Calculated properties

At the MACE-MPA-0 (machine-learned potential) level, GeSe (#194) shows a V/N of 23.2 A^3/atom. In the lab, GeSe (Pnma) shows a volume of 22.57 Å³/atom (diffraction).